Calculated properties

| Compound | Space group | System | experiment | Method | Remark | Result |
|---|---|---|---|---|---|---|
| Li4Mg2Al5H5 | R-3m | - | - | r2SCAN+rVV10 | - | atomic volume 11.9 Å³/atom |
| orthorhombic CsZnPS$_4$ | I222, no. 23 | - | - | r2SCAN+rVV10 | - | enthalpy of formation -0.85 eV/atom |
| cubic intermetallic Nb$_2$TcOs | Fm-3m, no. 225 | - | - | GGA-PBEsol | - | bulk resistivity at room temperature 28.1 micro-ohm cm |
| tetragonal intermetallic HfBe$_{12}$ | I4/mmm, no. 139 | - | - | r²SCAN | - | signed spin polarisation of the current (majority +, minority −) 0.0 %; minimum plasma frequency over all directions 4.65 eV; max. eigenvalue of the ω$_p$ tensor 6.79 eV; ρ × λ 12.9 10⁻¹⁶ Ω m²; bulk resistivity × electron MFP along the best axis 8.4 10⁻¹⁶ Ω m²; ρ$_{0λ}$ along the worst transport axis 17.4 10⁻¹⁶ Ω m² |
| cubic Nd$_4$CN$_3$ | Pm-3m, no. 221 | - | - | r2SCAN+rVV10 | - | enthalpy of formation -1.19 eV/atom |
| monoclinic Tl$_4$(HAsO$_4$)$_2$·H$_2$O | C2, no. 5 | - | - | r2SCAN+rVV10 | - | magnetic moment per atom 0.00 μB/atom |
| hexagonal cesium calcium iodide | P6$_3$/mmc, no. 194 | - | - | r2SCAN+rVV10 | - | conduction-band density of states effective mass 0.81 mₑ; effective electron mass m$_n$* in the direction of lowest mass 0.48 mₑ; electron effective mass in the heaviest direction 1.17 mₑ; energy separation to the next conduction band at the CBM 0.78 eV; hole density-of-states effective mass 1.20 mₑ; m$_h$* along the lightest direction 0.94 mₑ |
| orthorhombic MgSc$_2$O$_4$ (magnesium scandium oxide) | Pnma, no. 62 | - | - | r²SCAN | - | enthalpy of formation -3.44 eV/atom |
| LiBaYO3 | Cmcm | temperature: 300 | - | Boltzmann equation in r2SCAN+rVV10 | - | directionally averaged lattice thermal conductivity κ$_L$ at 300 K from the r2SCAN phonon BTE 4.54 W/m·K; r2SCAN BTE coherent share of κ$_{lat}$ at 300 K 7 % |
| rhombohedral indium selenide bromide | R3m, no. 160 | - | InSeBr (CdCl2 type, R-3m): density 5.11 g/cm³ (experimental density, not X-ray) | HSE06+D3 | - | theoretical minimum direct energy gap 2.62 eV; ρ 5.58 g/cc; formation energy ΔE$_{cp}$ relative to the most competing phases 23 meV per atom |
| orthorhombic Ba$_2$CoS$_3$ (barium cobalt sulfide) | Pnma, no. 62 | - | - | r²SCAN | - | reflectance at a wavelength of 58.4 nm from time-dependent density functional theory 13.1 %; reflectance at a wavelength of 30.4 nm from time-dependent density functional theory 0.48 %; inverse absorption coefficient α⁻¹ at 58.4 nm from time-dependent density functional theory 7.6 nm; inverse absorption coefficient α⁻¹ at 30.4 nm from time-dependent density functional theory 69.9 nm; ratio of the absorption depth at 30.4 nm to that at 58.4 nm 9.2 |
| rhombohedral NaBiTe$_2$ (sodium bismuth telluride) | R-3m, no. 166 | - | - | r2SCAN, of the electrons alone, at long wavelengths | - | Δn 1.039; real part of the refractive index 3.458 |
| cubic K$_2$NaBF$_6$ | Fm-3m, no. 225 | - | - | HSE06 | - | static k value 15.1 |
| tetragonal Cs$_2$CrCl$_6$ (cesium chromium chloride) | I4/mmm, no. 139 | gap: HSE06, wavelength: 589, thickness: 500 | - | r2SCAN+rVV10 | - | theoretical E$_P$ at the smallest direct gap 0.00 eV |
| tetragonal intermetallic Th$_4$PdZn | I422, no. 97 | - | - | phonons alone in PBEsol, at 300 K | - | electron MFP at 300 K 2.3 nm |
| AcHO | R-3m | - | - | r²SCAN | - | magnetic moment per atom 0.00 μB/atom |
| tetragonal Pd$_5$InBr (palladium indium bromide) | P4/mmm, no. 123 | - | - | GGA-PBEsol | - | ρ 10.05 g/cc; DOS at the Fermi level 0.79 per eV per atom |
| beta-iron tetraphosphide | - | - | - | r²SCAN | without LO-TO splitting | highest optical phonon frequency at Γ 534 cm⁻¹ |
| CaIn3P3 | P3m1 | - | - | HSE06 | - | assured DOS mass m$_d$* for electrons from HSE06 0.11 mₑ; p-type Fermi surface complexity factor calculated with the HSE06 hybrid functional 2.6; density of states effective mass of holes calculated with the HSE06 hybrid functional 0.45 mₑ; HSE06 hole effective mass along the lightest direction 0.10 mₑ; HSE06-calculated hole mass m$_h$ along the highest-mass direction 0.98 mₑ; min[E$_{VB1}$(k) − E$_{VB2}$(k)] for the top two valence bands near the VBM (HSE06) 0.63 eV |
| HgMoO4 | Pmn21 | - | - | r²SCAN | - | enthalpy of formation -1.51 eV/atom |
| hexagonal Nb$_2$MoC$_3$ (niobium molybdenum carbide) | P6$_3$/mmc, no. 194 | - | - | r²SCAN | - | ρ 8.07 g/cc; formation energy ΔE$_{cp}$ relative to the most competing phases 64 meV per atom; atomisation energy per atom 7.31 eV/atom; DOS at the Fermi level 0.30 per eV per atom |
| tetragonal K$_2$LiGaF$_6$ (potassium lithium gallium fluoride) | P4/mmm, no. 123 | - | - | r²SCAN | without LO-TO splitting | highest optical phonon frequency at Γ 546 cm⁻¹ |
| tetragonal AgSrTeF | P4/nmm, no. 129 | - | - | r2SCAN+rVV10 | - | magnetic moment per atom 0.00 μB/atom |
| monoclinic BiScO$_4$ (bismuth scandium oxide) | P2/c, no. 13 | - | - | HSE06 | - | theoretical electronic band gap 2.58 eV |
| rhombohedral molybdenum diselenide | - | - | MoSe2 (1H monolayer, P63/mmc): electron mass 0.8 m_e (monolayer, temperature dependence of Shubnikov-de Haas oscillation amplitude) | r2SCAN+D4 | - | average electron effective mass 0.80 mₑ |
| tetragonal YbCo$_2$Si$_2$ (ytterbium cobalt silicide) | I4/mmm, no. 139 | - | saturation moment per atom 0.136 μB (in a saturating field, along c, 0.05 K, Faraday magnetometry) | r²SCAN | the magnetic order is undecided | maximum on-site magnetic moment 0.34 Bohr magnetons; μ_0M_s 0.05 T; absolute value of the spin polarization at E$_F$ 52 %; energy of the lowest non-ferromagnetic order relative to the ferromagnetic state 1 meV per magnetic atom |
| cubic NaPtP (sodium platinum phosphide) | P2$_1$3, no. 198 | element: P | - | a learned potential, harmonic, on a structure that the potential relaxed and DFT didn't | - | lowest Γ-point optical phonon frequency from a machine-learned potential (negative if imaginary) 59 cm⁻¹; highest zone-centre mode wavenumber from an ML force field neglecting LO/TO splitting 429 cm⁻¹; phonon ω$_{min}$ over cell-doubling q (ML potential, < 0 if imaginary) 39 cm⁻¹; most negative phonon frequency (MLIP, 0 if no imaginary modes) 0 cm⁻¹; MLIP maximum phonon frequency 436 cm⁻¹; mean phonon frequency ⟨ω⟩ (MLIP) 185 cm⁻¹ |
| orthorhombic intermetallic SrCaPd | Pnma, no. 62 | - | - | GGA-PBE | - | magnetic moment per atom 0.00 μB/atom |
| hexagonal intermetallic K$_3$Ca$_2$Cu$_2$ | P-6m2, no. 187 | - | - | r²SCAN | - | magnetic moment per atom 0.00 μB/atom |
| CaSnN2 | P63/mmc | - | - | r²SCAN | - | E$_B$ of the lowest-lying exciton with ionic screening included 0.0060 eV; radius a$_X$ of the lowest-lying exciton (lattice polarisation included) 56.4 angstrom; relative reduction in the lowest exciton's binding energy due to phonon screening 87 %; phonon energy at which the cumulative ionic screening reaches 90% of its total 77 meV |
| tetragonal BaHfN$_2$ (barium hafnium nitride) | P4/nmm, no. 129 | - | - | r²SCAN | or more | electron effective mass in the heaviest direction 50 mₑ |
| Li2Ni4AlSi | P4/mmm | - | - | r²SCAN | - | magnetic moment per atom 0.00 μB/atom |